* In3PAsSb [Imm2]: PET-MAD-S 1.6 (machine-learned potential) atomic volume 29.5 A^3/atom
* tetragonal CHN, external pressure of 1.5 GPa: DD-RSH-CAM calculated minimum direct energy gap 11.19 eV
* CuAlSSe [Cc]: WC (remark: doubtful: it includes the strain energy of another functional's geometry) ΔH_f -0.72 eV per atom
* LaYV2O8 [I-4]: r2SCAN meta-GGA (remark: without LO-TO splitting) highest-frequency Γ mode without LO–TO splitting 848 cm⁻¹
* B4P2AsSb [P-4m2]: MS0 directionally averaged hole effective mass (harmonic mean) 0.278 m₀
* SrAgZn2Sn [Imm2]: N12 ΔH_f -0.21 eV per atom
* CaCd2C3N6 [C2/m]: r2SCAN meta-GGA atomic volume 13.7 A^3/atom
* delafossite LaCuO2, +3% uniaxial deformation along [11-20], cell otherwise fixed: DFT (PBEsol) (remark: without LO-TO splitting) highest-frequency Γ mode without LO–TO splitting 631 cm⁻¹ [experiment: unstrained LaCuO2 (3-layer polytype, R-3m): highest zone-centre phonon = 652 cm⁻¹ (powder, Raman)]
* Sn5PbAs6 [Cm]: HSE06+D3(BJ) calculated minimum direct energy gap 0.372 eV
* BeZnS2 [P-4m2], external pressure of 1.5 GPa: PBEsol+D3(BJ) atomic volume 15.9 A^3/atom
* RbNaCaH4 [I4mm]: HSE06 hybrid DFT calculated energy gap 4.05 eV
* Al4Se3S3 [Cm]: DFT-LDA (remark: doubtful) average electron effective mass 0.40 m₀
* barium silicide [P4332]: HSE06 hybrid DFT cell parameter a 6.717 Å, density 4.242 g/cc, average nearest-neighbour interatomic distance 2.756 Å, shortest Ba–X distance (X in the first shell) 3.379 Å, maximum first-shell Ba–neighbour separation r_max 3.413 Å [experiment: a = 6.715 Å (cubic SrSi2 type, metastable phase); BaSi2 (orthorhombic BaSi2 type, Pnma): density = 3.54 g/cm³]
* NaCl-type magnesium selenide, -1% uniaxial strain parallel to [111]: HSE06 hybrid DFT calculated energy gap 2.59 eV [experiment: unstrained MgSe (zinc blende, F-43m): band gap = 4.05 eV (300 K)]
* CsRbNaAlH6 [F-43m]: DFT (PBEsol) atomic volume 14.6 A^3/atom
* In2PSb [R3m], external pressure of 3 GPa: v2-sregTM mean density of states in a window of roughly ±0.2 eV centred on E_F 0.031 states/eV per atom
* Cs3O4F [I4/mmm]: MS-B86bl mean density of states in a window of roughly ±0.2 eV centred on E_F 1.945 states/eV per atom
* Pb5SSe4 [I4/mmm]: DFT-LDA (remark: doubtful: it includes the strain energy of another functional's geometry) ΔH_f -0.52 eV per atom
* LaIr [R-3m], fixed LaCo cell: DFT-LDA calculated energy gap 0.00 eV
* Na2ThBr3Cl3 [P31m]: vdW-DF2 incompressibility 13 GPa
* BaCoRhGe2 [I-4m2]: SevenNet-l3i5 (machine-learned potential) atomic volume 21.1 A^3/atom
* Sc2Si [P-62m], fixed Ti2Si cell: optB86b-vdW calculated energy gap 0.00 eV
* ZnTlAlSe3Te [P1], under biaxial strain of -1% in the (001) plane: r2SCAN meta-GGA (remark: without LO-TO splitting) highest-frequency Γ mode without LO–TO splitting 355 cm⁻¹
* Ni2Si [Fm-3m], on the lattice of Ir2Si: DFT-LDA net magnetic moment μ 0.00 μB per atom